1. CoTiO$_{2}$Br$_{2}$, freestanding sheet, uniaxial ΔL/L$_{0}$ = +1% along the in-plane direction orthogonal to a shortest lattice vector: PBEsol mean density of states in a window of roughly ±0.2 eV centred on E$_{F}$ 0.433 states/eV per atom, electron spin polarization in an energy window around E$_{F}$ -77.45 %, largest local spin magnetic moment μ$_{spin}$ 2.392 μ_B, energy difference ΔE with respect to the unstrained lattice 0.820 meV/atom, σ$_{2D}$ (uniaxial, tensile positive) 1.200 N/m
2. PtNiAl$_{2}$ [No. 4], (010) biaxial strain, ε = -1.6%: SCAN mean density of states in a window of roughly ±0.2 eV centred on E$_{F}$ 0.187 states/eV per atom, energy difference ΔE with respect to the unstrained lattice 7.868 meV/atom, half-trace of the in-plane stress tensor (compression negative) -6.146 GPa
3. NbMoSe$_{2}$Te$_{2}$ [No. 187]: PBE+D3(BJ) E$_{f}$ -0.50 eV atom⁻¹
4. rutile TiO$_{2}$: WC calculated smallest direct gap 1.840 eV [experiment: smallest direct gap 3.2 eV (rutile)]
5. Bi2SbGaTe6 [Cm]: rev-vdW-DF2 mean atomic volume 32.6 Å3/atom
6. corundum V$_{2}$O$_{3}$ [No. 167], +2.4% uniaxial deformation along [0001]: PBEsol calculated energy gap 0.00 eV [experiment: unstrained V2O3 (C2/c): band gap 0.6 eV (at an unstated temperature)]
7. LiCoOSe [No. 160]: r²SCAN calculated smallest direct gap 1.337 eV
8. Cs$_{2}$NaYCl$_{6}$ [No. 225]: PBEsol mean atomic volume 30.1 Å3/atom [experiment: volume 30.97 Å³/atom (diffraction)]
9. SnGeSi$_{4}$ [No. 44]: GFN1-xTB (tight binding) min. optical phonon freq. at Γ (imag. as negative) 52.39 cm⁻¹
10. TiTaCu$_{2}$ [No. 25]: optB86b-vdW mean atomic volume 14.7 Å3/atom
11. GeBiSbTe4, atomically thin sheet, uniaxial strain of +4% in the sheet plane, transverse to the shortest primitive vector, no Poisson relaxation: PBE calculated energy gap 0.56 eV
12. Pt$_{2}$Ni$_{3}$Cu$_{5}$ [No. 12], +1.5% uniaxial deformation along [100]: PBE calculated energy gap 0.00 eV
13. 1T-ZrSe$_{2}$ [No. 164]: rev-vdW-DF2 arithmetic mean of the Voigt and Reuss shear moduli 24.20 GPa, aggregate Young's modulus Y (VRH) 58.48 GPa, elastic stiffness c11 109.2 GPa, elastic stiffness c12 22.30 GPa, elastic stiffness c13 8.68 GPa
14. cubic LaAlO$_{3}$ [No. 221], +3% uniaxial deformation along [110], cell otherwise fixed: PBEsol energy difference ΔE with respect to the unstrained lattice 11.04 meV/atom, longitudinal stress in uniaxial tension (+) or compression (−) 11.03 GPa
15. Ge$_{4}$SSe$_{2}$Te [No. 6], +4.5% uniaxial deformation along [001], cell otherwise fixed: LDA (remark: doubtful) orientationally averaged effective hole mass (harmonic average) 0.635 m0
16. HfZrSi$_{2}$O$_{8}$ [No. 119], (001) biaxial strain, ε = +3%: LDA (remark: without LO-TO splitting) highest phonon wavenumber at q = 0 (without LO–TO splitting) 990 cm⁻¹ [experiment: unstrained HfZrSi2O8 (alloy, I41/amd): highest zone-centre phonon 1014 cm⁻¹ (Raman spectroscopy)]
17. CsInOS [No. 25]: PBE E$_{f}$ -1.05 eV atom⁻¹
18. HgZnSeTe [No. 160]: PBE (remark: without LO-TO splitting) highest phonon wavenumber at q = 0 (without LO–TO splitting) 193 cm⁻¹
19. ZrVAl$_{6}$ [No. 123], [110], [001] shear strain component = +2.25%: MACE-MPA-0 (machine-learned potential) energy difference ΔE with respect to the unstrained lattice 1.985 meV/atom, shear stress component 1.785 GPa
20. Li$_{3}$In$_{2}$ [No. 166]: SCAN mean density of states in a window of roughly ±0.2 eV centred on E$_{F}$ 0.201 states/eV per atom
21. TiSi [Cmmm], -2.4% biaxial strain in the (100) plane: PBEsol lattice parameter along the a axis 3.730 Å, lattice parameter b 4.027 Å, lattice parameter c 3.694 Å, D$_{calc}$ 4.545 g/cc, average distance from each atom to its closest neighbor 2.625 Å, shortest bond length from Si to its first coordination sphere 2.625 Å [experiment: unstrained TiSi (Pnma): density 4.32 g/cm³ (X-ray)]
22. Si$_{3}$C [No. 156]: PET-OMat-S (machine-learned potential) mean atomic volume 14.8 Å3/atom
23. L12 ScPt$_{3}$: optB88-vdW mean atomic volume 16.1 Å3/atom [experiment: volume 15.50 Å³/atom (diffraction)]
24. MoCd$_{3}$ [No. 221]: PET-OMat-S (machine-learned potential) mean atomic volume 19.1 Å3/atom
25. NbSSe, freestanding sheet, in-plane strain: -0.75%, biaxial: GFN1-xTB (tight binding) mean density of states in a window of roughly ±0.2 eV centred on E$_{F}$ 1.518 states/eV per atom, energy difference ΔE with respect to the unstrained lattice 0.551 meV/atom, mean normal membrane stress (tension positive) -0.530 N/m
26. LuTbCr$_{4}$ [No. 216]: SevenNet-0 (machine-learned potential) mean atomic volume 16.7 Å3/atom
27. Ga2InP2As [Imm2]: PBEsol+D3(BJ) conduction-band effective mass 0.06 m0
28. Cd$_{2}$HgS$_{3}$ [No. 156], (0001) biaxial strain, ε = +2%: PBEsol0 calculated energy gap 1.82 eV
29. Sb$_{6}$SSe$_{4}$Te$_{4}$, freestanding sheet: PBEsol calculated smallest direct gap 0.915 eV
30. Ge$_{3}$Si [No. 156], (0001) biaxial strain, ε = -1.5%: r²SCAN min. optical phonon freq. at Γ (imag. as negative) 52.90 cm⁻¹
31. BaNbAsO6 [P312]: PBE E$_{f}$ -2.29 eV atom⁻¹
32. Pb$_{2}$SnSe$_{2}$Te [No. 107], -1.5% uniaxial deformation along [100]: PBEsol lattice parameter c 18.54 Å, D$_{calc}$ 7.710 g/cc, average distance from each atom to its closest neighbor 2.998 Å, shortest bond length from Se to its first coordination sphere 2.951 Å, distance from selenium to the furthest atom in its first coordination sphere 3.183 Å, mean transverse normal strain 0.496 %